Mn4YBaP4 (space group P4/mmm, No. 123), P = 6 GPa | LDA (remark: doubtful) | cell volume per atom: 14.8 Å³/atom
ZnPd2Ca2 (space group Immm, No. 71) | HSE06 | cell volume per atom: 21.8 Å³/atom
HgCdSn2S4 (space group P2/m, No. 10) | PBEsol | cell volume per atom: 24.3 Å³/atom
TaGe (space group Immm, No. 71) | PBEsol | cell volume per atom: 17.1 Å³/atom
AlW2Nb (space group P4/mmm, No. 123), P4/mmm configuration, 33% heteroatomic pairs | PBEsol | cell volume per atom: 15.9 Å³/atom
Pd7Ta (space group I4/mmm, No. 139) | PBEsol | cell volume per atom: 14.8 Å³/atom
SnCa6Sr6Si5 (space group P-6, No. 174), (0001)-plane biaxial strain: -0.75% | PET-MAD-S 1.6+D3(BJ) (machine-learned potential) | cell volume per atom: 30.1 Å³/atom
InAg2AsTe4 (space group I-4, No. 82) | HSE06 | cell volume per atom: 34.1 Å³/atom
MgSr2O2I2 (space group C2/m, No. 12) | PBEsol | cell volume per atom: 24.1 Å³/atom
Pt6Te5S (space group R32) | MS1 | cell volume per atom: 20.5 Å³/atom
WPb3O6 (space group Fm-3m, No. 225), P = 3 GPa | LDA | cell volume per atom: 14.9 Å³/atom
Cs2PbZn2S4 (space group C2/m) | PET-OMat-S (machine-learned potential) | cell volume per atom: 28.7 Å³/atom
In6NP4As (space group P3m1, No. 156) | rSCAN | cell volume per atom: 24.3 Å³/atom
C6H15N3O7 (space group P21, No. 4), P = 3 GPa | r2SCAN+D3(BJ) | cell volume per atom: 7.4 Å³/atom [measured: C6H15N3O7 (P21) at ambient pressure: volume = 8.83 Å³/atom (293 K, diffraction)]
SnAu4Sb (space group P4mm, No. 99) | HSE06 | cell volume per atom: 20.8 Å³/atom
Au3PSe4 (space group Pmn21, No. 31) | r²SCAN | cell volume per atom: 24.7 Å³/atom